First-principles data

Compound  Symmetry  Case  Method  Remark  Result  measured
InBiS$_{2}$  #12  -  DFT (r2SCAN)  -  V/N 26.1 Å^3/atom  -
Zn$_{2}$SiO$_{4}$  #227  -  DFT-PBEsol  -  ω$_{max}$(Γ) of the simulation cell 802.4 cm^-1  -
Ag  Fm-3m  +3% biaxial strain in the (111) plane  DFT (r2SCAN)  doubtful  energy difference ΔE with respect to the unstrained lattice 14.45 meV/atom  -
MoCuAl  #107  -  PET-OMAD-S (machine-learned potential)  -  formation energy -0.03 eV/atom  -
Ba$_{2}$Bi$_{2}$O$_{2}$S$_{3}$  #12  (100) plane strained biaxially by -0.75%  DFT (r2SCAN)  -  V/N 24.7 Å^3/atom  -
NiCu$_{2}$Pt  #123  -  DFT-PBEsol  -  bulk modulus B 212 GPa  -
Ti$_{4}$Ru  #166  -  PET-OMat-S (machine-learned potential)  -  V/N 16.1 Å^3/atom  -
PtCuAl$_{6}$  #123  -  HISS+SOC  -  near-Fermi-level density of states (DOS, window half-width ≈ 0.2 eV) 0.311 states/eV per atom  -
WPtCu  I4mm  -  r2SCAN+rVV10  -  V/N 14.0 Å^3/atom  -
Al$_{2}$GaAs$_{3}$  #146  -  GFN1-xTB (tight binding)  -  lowest ω$_{opt}$(Γ) (< 0 if imaginary) 42.74 cm^-1  -
CaPd2As2P2  Immm  -  BEEF-vdW  -  formation energy -0.38 eV/atom  -
Ca2PtAu  Amm2  -  r2SCAN+SOC  -  V/N 23.9 Å^3/atom  -
AuCdGaTe$_{3}$  #8  -  DFT (LDA)  -  calculated band gap 0.00 eV  -
B$_{2}$NP  #31  -  DFT (LDA)  doubtful  effective mass of electrons 0.67 m0  -
YIn$_{2}$AlN$_{4}$  #82  -  PET-OMAD-S (machine-learned potential)  -  C$_{44}$ 57.93 GPa; Hill-averaged Poisson ratio 0.357; aggregate compressional wave velocity V$_{P}$ 5.887 km s⁻¹; transverse sound velocity v$_{t}$ of the polycrystalline aggregate 2.773 km s⁻¹; Θ$_{D}$ (elastic) 380.3 K  -
InN  F-43m  at 5 GPa  DFT (LDA)  without LO-TO splitting  highest optical phonon frequency at Γ 493 cm^-1  InN (F-43m): highest zone-centre phonon = 457 cm⁻¹ (film, Raman scattering)
GaNbO4  F-43m  -  WC  -  lowest ω$_{opt}$(Γ) (< 0 if imaginary) -33.94 cm^-1  -
Hf$_{2}$WTiSi$_{4}$  #25  -  MACE-MPA-0 (machine-learned potential)  doubtful: it relaxed to a cell whose proportions differ from the given one's by over 8%  formation energy -0.34 eV/atom  -
MgHfZnGa  #47  -  DFT (LDA)  -  near-Fermi-level density of states (DOS, window half-width ≈ 0.2 eV) 0.345 states/eV per atom; avg. Fermi velocity v$_{F}$ 6.189 10⁵ m/s  -
BeZn$_{3}$Cd$_{2}$S$_{4}$Se$_{2}$  #1  -  hybrid DFT (HSE06)  -  bulk modulus B 68 GPa  -
BiTaO4  C2  -  hybrid DFT (HSE06)  -  threshold energy for strong absorption (10 per micrometer) 4.686 eV; R at 589 nm 13.64 %; optical constant n at 589 nm 2.171; extinction coefficient k at 589 nm 0.000; optical constant n at 193 nm 2.337; extinction coefficient k at 193 nm 1.189  -
ScIn$_{2}$AlN$_{4}$  #65  -  hybrid DFT (HSE06)  -  calculated band gap 2.14 eV  -
PtAuAl4  P4/mmm  -  DFT (LDA)  -  V/N 17.3 Å^3/atom  -
GaAlBAs$_{3}$  #44  -  DFT-PBEsol  -  lowest ω$_{opt}$(Γ) (< 0 if imaginary) 74.30 cm^-1  -
K$_{2}$NaLiZn$_{2}$Se$_{4}$  #21  -  SCAN  -  calculated E$_{g}$ (direct) 2.056 eV  -
In4BP2As3  R3m  -  DFT-PBEsol  -  Θ$_{D}$ (elastic) 268.1 K  -
BaCaMg6La4  I4/mmm  -  DFT (LDA)  doubtful: it includes the strain energy of another functional's geometry  formation energy -0.05 eV/atom  -
AgCu2AsSe4  I-42m  -  DFT-PBEsol  -  lowest ω$_{opt}$(Γ) (< 0 if imaginary) 27.05 cm^-1  -
AuAlSe$_{2}$  #84  -  vdW-DF2  -  calculated E$_{g}$ (direct) 2.966 eV  -
Mg2Sc6C  Fm-3m  -  DFT-PBEsol  -  lowest ω$_{opt}$(Γ) (< 0 if imaginary) 55.70 cm^-1  -
VPt  P4/mmm  +4.5% biaxial strain in the (100) plane  hybrid DFT (HSE06)  -  near-Fermi-level density of states (DOS, window half-width ≈ 0.2 eV) 0.479 states/eV per atom; avg. Fermi velocity v$_{F}$ 6.453 10⁵ m/s; energy difference ΔE with respect to the unstrained lattice 103.4 meV/atom; mean biaxial stress (tension positive) 24.04 GPa  -
NbV$_{2}$Pd$_{3}$  #123  -  MACE-MPA-0 (machine-learned potential)  -  modulus of rigidity (Hill average) 77.39 GPa; aggregate Young's modulus Y (VRH) 204.0 GPa; C$_{11}$ 316.4 GPa; C$_{12}$ 107.4 GPa; C$_{13}$ 137.4 GPa; C$_{33}$ 284.7 GPa  -